DFT results

cubic rubidium lithium aluminum fluoride Rb2LiAlF6 in #225
functional: HSE06
calculated electronic band gap: 9.95 eV

stannite Cu2ZnSiTe4
functional: GW (G0W0@HSE06)
calculated electronic band gap: 1.11 eV
experiment: band gap 1.47 eV (stannite, 300 K, direct)

orthorhombic Ta-V-Pt compound TaVPt6 in #65
functional: HSE12s
calculated electronic band gap: 0.00 eV

monoclinic titanium molybdenum zirconium nitride TiMo2Zr6N3 in #12
functional: HSE06
calculated electronic band gap: 0.00 eV

rhombohedral lead tin telluride Pb6SnTe7 in #166
functional: LDA
calculated electronic band gap: 0.56 eV

hexagonal magnesium copper gallium germanide Mg3CuGa3Ge2 in #189
functional: r²SCAN
calculated electronic band gap: 0.00 eV

monoclinic PbN3Cl in #11, +2.4% uniaxial strain along [001], other dimensions held
functional: r²SCAN
calculated electronic band gap: 3.20 eV

α-quartz GeO2, +3% biaxial strain in the (0001) plane
functional: SG4
calculated electronic band gap: 3.36 eV
experiment: unstrained GeO2 (hexagonal, quartz type, P3121): band gap 6.6 eV

B19 MoRh in #51, +3% shear strain between [100] and [001]
functional: HSE06
calculated electronic band gap: 0.00 eV
experiment: unstrained MoRh (phase not stated): band gap 0 eV (a metal, no gap)

tetragonal indium gallium aluminum sulfide In2GaAlS4 in #82
functional: HSE06
calculated electronic band gap: 2.25 eV

KN3 in P4/mmm
functional: r2SCAN+rVV10
calculated electronic band gap: 4.02 eV

tetragonal In-Ti-Ag compound InTi3Ag2 in #123
functional: optB88-vdW
calculated electronic band gap: 0.00 eV

cubic gallium oxide Ga2O3 in #206, at 1.5 GPa
functional: r²SCAN
calculated electronic band gap: 3.31 eV
experiment: Ga2O3 (C2/m) at ambient pressure: band gap 4.9 eV (bulk)

monoclinic BaTiAs2O8 in #12
functional: DD-r2SCANH
calculated electronic band gap: 5.66 eV

monoclinic NaN3
functional: r²SCAN
calculated electronic band gap: 4.48 eV

cubic aluminum arsenide AlAs in #205, on the lattice of GaAs
functional: HSE06
calculated electronic band gap: 1.03 eV
experiment: unstrained AlAs (zincblende, F-43m): band gap 2.15 eV (298 K)

orthorhombic SiO2 in #72, -2.4% uniaxial strain along [100]
functional: DD-RSH-CAM
calculated electronic band gap: 10.83 eV
experiment: unstrained SiO2 (quartz, P3121): band gap 9.0 eV (approximate)

ZnSiN2 in I-42d, +3% biaxial strain in the (110) plane
functional: mBEEF
calculated electronic band gap: 3.42 eV

trigonal lithium aluminum selenide LiAlSe2 in #164
functional: r2SCAN+D3(BJ)
calculated electronic band gap: 2.32 eV
experiment: LiAlSe2 (Pna21): band gap 3.6 eV (powder, optical band gap)

rhombohedral zinc scandium sulfide ZnScS2 in #166
functional: HSE06
calculated electronic band gap: 0.00 eV

hexagonal Fe3Sn, +3.6% shear strain between [11-20] and [0001]
functional: HISS
calculated electronic band gap: 0.00 eV

orthorhombic Cd2Hg3S3Se2 in #44
functional: HSE12s
calculated electronic band gap: 0.83 eV

TaNbPd4 in Pmmm
functional: HSE06
calculated electronic band gap: 0.00 eV

tetragonal Zr-Pt-Cu-Ni compound Zr8Pt2CuNi in #139
functional: r²SCAN
calculated electronic band gap: 0.00 eV

rhombohedral lanthanum aluminum indium oxide La2AlInO6 in #148
functional: GGA-PBEsol
calculated electronic band gap: 4.15 eV

wurtzite InN in #186, -1.5% uniaxial strain along [1-100]
functional: PBEsol+D3
calculated electronic band gap: 0.00 eV
experiment: unstrained InN (P63mc): band gap 0.7 eV (photoluminescence)

tetragonal TiGeO4 in #88, on the lattice of HfGeO4
functional: GGA-PBEsol
calculated electronic band gap: 2.29 eV

tetragonal Hf-Rh-Zn compound HfRh2Zn in #123
functional: HSEsol+SOC
calculated electronic band gap: 0.00 eV

LiAgIn2S4 in I-4
functional: DD-r2SCANH
calculated electronic band gap: 2.89 eV

orthorhombic scandium titanium nitride Sc3TiN4 in #65
functional: MS1
calculated electronic band gap: 0.00 eV

cubic manganese zinc oxide MnZn3O4 in #215
functional: HISS
remark: doubtful
calculated electronic band gap: 2.42 eV

triclinic strontium lanthanum ruthenium oxide Sr2LaRuO6 in #2
functional: B3PW91
remark: not the ground state
calculated electronic band gap: 2.45 eV